Calculated properties

NiCo5 (P2/m, #10) by r²SCAN -> net moment 1.64 μB per atom
ordered AuIn0.5Ga0.5Te2 (I-42m, #121) by HISS -> calculated band gap 0.26 eV
Y5InN6 (P2/m, #10) by LDA -> calculated smallest direct gap 0.539 eV
TiIr7 (Fm-3m), -1% biaxial strain in the (001) plane by r²SCAN (remark: without LO-TO splitting) -> top optical phonon 221 cm⁻¹
Si3C (P3m1, #156), at 12 gigapascals by PBEsol -> density of states within about 0.4 eV of the Fermi level 0.297 states/eV per atom
SnGeO2 (P4mm), -4.5% biaxial strain in the (001) plane, other dimensions held by HSE06 -> calculated band gap 0.54 eV
Cs2Rb2AuIBr2 (Cmmm) by PET-MAD-S 1.6+D3(BJ) (machine-learned potential) -> energy of formation -1.61 eV per atom
Mg4LaZn (P4/mmm, #123) by r²SCAN (remark: without LO-TO splitting) -> top optical phonon 266 cm⁻¹
defect chalcopyrite CdAl2Se4 (I-4, #82) by evGW0@r2SCAN -> calculated smallest direct gap 3.656 eV [lab value: optical gap 2.95 eV (assuming a direct transition, at room temperature, by optical transmittance and reflectance, on a single crystal)]
AlB3N4 (P-4m2, #115), +1.5% [110] uniaxial strain by PET-OMat-S (machine-learned potential) -> energy relative to the unstrained cell 2.218 meV/atom, uniaxial stress, positive in tension 7.053 GPa
ordered BeHg0.5Zn0.5S2 (R3m, #160) by PBEsol -> elastic Debye temperature 348.9 K
Cu2ZnPbSe4 (I-4) by PBEsol -> volume 23.4 Å³ per atom
ordered In0.75Ga0.25P0.75Sb0.25 (R3m, #160), +1.5% [1-100] uniaxial strain by PBE0 -> calculated smallest direct gap 1.267 eV, energy relative to the unstrained cell 1.786 meV/atom, uniaxial stress, positive in tension 1.454 GPa
Al4GeHfO10 (Amm2) by r²SCAN (remark: without LO-TO splitting) -> top optical phonon 894 cm⁻¹
NbPt2 (Immm, #71) by TM -> volume 15.6 Å³ per atom [lab value: volume 15.60 Å³/atom (diffraction)]
NbMo (Fd-3m) by r²SCAN -> density 9.426 g/cm³, mean distance to the nearest neighbour 2.785 Å, lattice constant a 6.433 Å, mean distance from the Nb site to its 8 nearest neighbours 2.785 Å
ZrHf2S2Se4 (P3m1, #156) by vdW-DF -> hole mass (harmonic mean over directions) 0.295 m_e
NbTa2Mo3 (Cmm2, #35) by r2SCAN+SOC -> energy of formation -0.04 eV per atom
Ca2Ni4B4ON (Cmmm) by PBEsol -> density of states within about 0.4 eV of the Fermi level 0.389 states/eV per atom, shear modulus (Hill average) 87.83 GPa, Young's modulus (Hill average) 227.1 GPa, Poisson's ratio (Hill average) 0.293, longitudinal speed of sound in a polycrystal 7.580 km/s, transverse speed of sound in a polycrystal 4.103 km/s
VRuIr2O8 (Immm, #71) by LDA+U -> net moment 0.10 μB per atom
ordered Cd0.25Hg0.25Zn0.5Se (Cm, #8) by r²SCAN -> volume 25.8 Å³ per atom
CV2 (P-3m1, #164), +1% [0001] uniaxial strain by PET-OMat-S (machine-learned potential) -> volume 11.0 Å³ per atom [lab value: unstrained CV2 (Pbcn): volume 10.99 Å³/atom (diffraction)]
CaLaS2 (P4/mmm, #123) by r²SCAN -> energy of formation -2.41 eV per atom
CsLi2As (R-3m, #166) by AM05 -> calculated band gap 0.53 eV